ordered Sb2Se1.5Te1.5 (Cm), iodine replacing tellurium (I_Te) (site 2 of 3), 1/9 substitution; PET-OMAD-S (machine-learned potential) (remark: doubtful: it includes the strain energy of another functional's geometry); substitution energy: -0.15 eV
La2Y4Sn3N2 (I-4m2); SevenNet-0 (machine-learned potential); Voigt–Reuss–Hill shear modulus: 18.51 GPa; aggregate Young's modulus Y (VRH): 50.40 GPa; Γ-point frequency of the computational cell's topmost phonon branch: 446.1 cm^-1; formation energy referenced to the I4/mmm phases of La6Sn3N2 and Y6Sn3N2: 28.11 meV atom⁻¹; Poisson's ratio (Hill): 0.362; longitudinal sound velocity vl (polycrystalline): 3.856 km s⁻¹
UReB3 (P63/mmc), yttrium replacing uranium (Y_U), 1/6 substitution; PET-OMat-S (machine-learned potential); substitution energy: 0.43 eV
Ti2TlInSn2 (Pm); PET-OMat-S (machine-learned potential); volume: 21.6 Å3/atom
Zr2TiRh3 (Immm), neutral Rh-on-Zr antisite, 36-atom cell; r2SCAN; average outward relaxation of the first-neighbor shell around the defect: -0.025 Å; maximum host-atom displacement Δr_max: 0.154 Å
NbAu4 (R-3m); PBEsol; density of states N(E) averaged over approximately EF ± 0.2 eV: 0.488 states/eV per atom
BeCN2(110) surface (I-42d), film thickness 13.6 Å; HSEsol; calculated Eg^dir: 5.696 eV
ZnSnSbBi(11-20) surface (R3m), film thickness 4.5 Å; LDA; calculated bandgap energy: 0.57 eV
Zr4AgZn (P4/mmm), neutral zinc-on-zirconium antisite (Zn_Zr) (13-fold site), supercell size: 24 atoms; r²SCAN+D3(BJ)-ATM+SOC; density of states N(E) averaged over approximately EF ± 0.4 eV: 0.686 states/eV per atom
Ca2Au3InAl4 (P-4m2), mercury replacing indium (Hg_In), 1/4 substitution; PBEsol; substitution energy: -0.10 eV
Ta6Al7, thin (10-11)-oriented layer, about 13 Å thick, with silicon in place of the outermost aluminum; HISS; WF: 3.94 eV
BaZnGe (P63/mmc), (11-20) surface, 6.6 Å film; r2SCAN; WF: 3.25 eV
Ti8Co6PdPt (P2/m); r2SCAN (remark: doubtful); formation energy referenced to the R-3m phases of Ti4Co3Pt and Ti4Co3Pd: 1.945 meV atom⁻¹
CaAg2SnS4(100) surface (I-42m), film thickness 12.2 Å; optB88-vdW; electron affinity (EA): 4.48 eV
HgMoIr2 (P4/mmm); PBEsol+DMFT; largest persistent d-electron local moment in the paramagnet: 0.098 Bohr magnetons; largest equal-time local magnetic moment of any d shell: 1.752 Bohr magnetons; m*/m_band: 1.042
B3 aluminum arsenide, bromine incorporated on the arsenic sublattice, substitution level 1/27; rev-vdW-DF2 (remark: doubtful); substitution energy: 2.03 eV
Pt13Ag3 (P-6m2), neutral silver-site vacancy (V_Ag) (site 1 of 2), supercell size: 48 atoms; r2SCAN; density of states N(E) averaged over approximately EF ± 0.4 eV: 1.038 states/eV per atom
TaMo3C4 (Pm-3m); PET-MAD-S 1.6 (machine-learned potential); volume: 10.6 Å3/atom
Hf3ZrS7Se (Pm); HSE06+D3(BJ); calculated widest band gap in the vicinity of the Fermi level: 1.571 eV; calculated E_gap (HOMO-LUMO): 1.571 eV
Nb6CN2 (P-31m), (10-10) surface, 13.8 Å film; r²SCAN+SOC; WF: 3.58 eV
Sc3Te4 (Pbam), iodine replacing tellurium (I_Te) (4-fold site), 1/16 substitution; BLYP; density of states N(E) averaged over approximately EF ± 0.4 eV: 0.530 states/eV per atom
Ta4WRu(110) surface (P4/mmm), film thickness 4.5 Å; PBEsol; surface energy σ: 2.97 J/m2
NiFe (I41/amd); PBEsol+SOC; density of states N(E) averaged over approximately EF ± 0.2 eV: 1.071 states/eV per atom; highest spin moment of any atom: 2.637 Bohr magnetons; largest single-atom μ_orb (magnitude): 0.050 Bohr magnetons; vs expt.: NiFe (alloy, Fm-3m): ordered moment 2.6 μB (for Fe, neutron diffuse scattering)
RuSn3Pb5 (Amm2); rev-vdW-DF2; density of states N(E) averaged over approximately EF ± 0.4 eV: 0.628 states/eV per atom
AgAuO3 (Cc); HSE06; average bond length from Ag to its 4 closest atoms: 2.019 Å; average bond length from Au to its 4 closest atoms: 1.990 Å
ordered W0.8Mo0.2GeSi (Cm), neutral tungsten-on-silicon antisite (W_Si) (site 4 of 5), supercell size: 30 atoms; r2SCAN; density of states N(E) averaged over approximately EF ± 0.4 eV: 0.272 states/eV per atom
Y2FeC2(001) surface (C2/m), film thickness 16.9 Å; PBEsol; calculated bandgap energy: 0.00 eV
Y3Sc2InN6 (Pmm2); LDA (remark: doubtful: it includes the strain energy of another functional's geometry); formation energy referenced to the Pmmm phases of YScN2 and YInN2: 13.62 meV atom⁻¹
NaAg3ZrSe4 (P-43m), lead replacing sodium (Pb_Na), 1/4 substitution; r2SCAN; length of lattice vector a: 6.332 Å; avg. dopant–NN distance (4 neighbors): 2.978 Å; ΔV/V (per-atom volumes): 1.062 %
Hf2AgCu (P4mm); r2SCAN; density of states N(E) averaged over approximately EF ± 0.4 eV: 0.490 states/eV per atom
WAl (Fd-3m); HSE03; density of states N(E) averaged over approximately EF ± 0.2 eV: 0.170 states/eV per atom; average band velocity magnitude at EF: 5.405 10⁵ m/s
ScTiP(100) surface (P4/nmm), film thickness 13.0 Å; PBEsol; WF: 3.72 eV